{"compound": "Sc6ZrSnO2", "space_group": "Cm", "method": "MACE-MPA-0 (machine-learned potential)", "isotropic shear modulus μ (Hill approximation) [GPa]": 43.13, "Young's modulus (Voigt–Reuss–Hill average) [GPa]": 110.7, "isotropic Poisson ratio (VRH)": 0.283, "longitudinal wave velocity of the polycrystalline aggregate [km/s]": 5.593, "vt (polycrystal) [km/s]": 3.078, "Debye temperature from elastic constants [K]": 385.0}
{"compound": "Mn4NbTi3", "space_group": "Fmmm", "method": "SevenNet-0 (machine-learned potential)", "isotropic shear modulus μ (Hill approximation) [GPa]": 59.57, "Young's modulus (Voigt–Reuss–Hill average) [GPa]": 163.8, "isotropic Poisson ratio (VRH)": 0.374, "longitudinal wave velocity of the polycrystalline aggregate [km/s]": 6.540, "vt (polycrystal) [km/s]": 2.930, "Debye temperature from elastic constants [K]": 411.8}
{"compound": "PbSr4S5", "space_group": "I4/m", "method": "PET-MAD-S 1.6 (machine-learned potential)", "isotropic shear modulus μ (Hill approximation) [GPa]": 34.06, "Young's modulus (Voigt–Reuss–Hill average) [GPa]": 84.20, "single-crystal elastic constant C11 [GPa]": 112.5, "single-crystal elastic constant C12 [GPa]": 27.91, "single-crystal elastic constant C13 [GPa]": 18.63, "single-crystal elastic constant C33 [GPa]": 123.2}
{"compound": "perovskite TaKO3", "system": "started as Pm-3m", "expt.": "shear modulus 124 GPa, Young's modulus 316 GPa, C11 431 GPa (cubic, single crystal, 298 K), C12 103 GPa (cubic, single crystal, 298 K), C44 109 GPa (at room temperature), Poisson's ratio 0.27", "method": "SevenNet-0+D3(BJ) (machine-learned potential)", "isotropic shear modulus μ (Hill approximation) [GPa]": 116.2, "Young's modulus (Voigt–Reuss–Hill average) [GPa]": 289.8, "single-crystal elastic constant C11 [GPa]": 418.5, "single-crystal elastic constant C12 [GPa]": 76.82, "single-crystal elastic constant C44 [GPa]": 89.43, "isotropic Poisson ratio (VRH)": 0.247}
{"compound": "CuMo2Ti3", "space_group": "P-3m1", "method": "EAM (force field)", "isotropic shear modulus μ (Hill approximation) [GPa]": 61.45, "Young's modulus (Voigt–Reuss–Hill average) [GPa]": 160.3, "single-crystal elastic constant C11 [GPa]": 234.6, "single-crystal elastic constant C12 [GPa]": 92.74, "single-crystal elastic constant C13 [GPa]": 79.91, "single-crystal elastic constant C33 [GPa]": 256.9}
{"compound": "AlTi3", "space_group": "Pm-3n", "expt.": "AlTi3 (P63/mmc): shear modulus 59 GPa, Young's modulus 145 GPa (polycrystal, 298 K, stoichiometric binary), Poisson's ratio 0.31 (polycrystal, 298 K)", "method": "DFT (PBEsol)", "isotropic shear modulus μ (Hill approximation) [GPa]": 55.69, "Young's modulus (Voigt–Reuss–Hill average) [GPa]": 144.5, "single-crystal elastic constant C11 [GPa]": 207.0, "single-crystal elastic constant C12 [GPa]": 75.15, "single-crystal elastic constant C44 [GPa]": 49.75, "isotropic Poisson ratio (VRH)": 0.298}
{"compound": "ScSeCl", "space_group": "Pmmn", "method": "optPBE-vdW", "isotropic shear modulus μ (Hill approximation) [GPa]": 17.19, "Young's modulus (Voigt–Reuss–Hill average) [GPa]": 43.01, "isotropic Poisson ratio (VRH)": 0.251}
{"compound": "CaLaAgSSe2", "space_group": "Cmcm", "method": "DFT (r2SCAN)", "isotropic shear modulus μ (Hill approximation) [GPa]": 15.84, "Young's modulus (Voigt–Reuss–Hill average) [GPa]": 42.96, "isotropic Poisson ratio (VRH)": 0.356, "longitudinal wave velocity of the polycrystalline aggregate [km/s]": 3.686, "vt (polycrystal) [km/s]": 1.743}